[HSE06] NaAu₃TiTe₄ (space group P-43m, cubic), neutral Na on the Au site, 36 atoms/cell: computed widest gap near the Fermi level = 1.606 eV, computed gap between filled and empty levels = 1.606 eV
[HSE06] Sc₇CoBr₁₂ (space group R-3, rhombohedral), Se-for-Br substitution (site 1 of 2), x_Se = 8.33% (remark: doubtful): computed widest gap near the Fermi level = 0.731 eV
[HSE06] tetragonal SrHfO₃ (space group I4/mcm, tetragonal), Bi-for-Hf substitution, 1 out of 8: computed widest gap near the Fermi level = 2.423 eV, computed gap between filled and empty levels = 0.000 eV; vs experiment: undoped SrHfO3 (cubic perovskite, Pm-3m): band gap 6.1 eV
[AK13] wurtzite CdTe (space group P6₃mc, hexagonal), Ge-for-Te substitution, x_Ge = 12.5%: computed widest gap near the Fermi level = 1.442 eV, computed gap between filled and empty levels = 0.000 eV; vs experiment: CdTe (P63mc): band gap 1.47 eV (film, UV-Vis absorption)
[PBEsol] Sn₃PtS₄Se₄ (space group Pm, monoclinic), neutral S vacancy (site 1 of 4), 24 atoms/cell: computed widest gap near the Fermi level = 0.660 eV, computed gap between filled and empty levels = 0.660 eV
[vdW-DF-C09] Na₂InBiI₆ (space group R3, rhombohedral): computed widest gap near the Fermi level = 1.606 eV, computed gap between filled and empty levels = 1.606 eV
[HSE06] CaHfO₃ (space group Imma, orthorhombic), neutral Hf vacancy, 30 atoms/cell: computed widest gap near the Fermi level = 3.703 eV, computed gap between filled and empty levels = 0.000 eV, net spin moment of the cell = 4 μB, largest spin moment on one atom = 0.573 μB
[rev-vdW-DF2] M-type LuTaO4 (space group C2/c): computed widest gap near the Fermi level = 4.090 eV, computed gap between filled and empty levels = 4.090 eV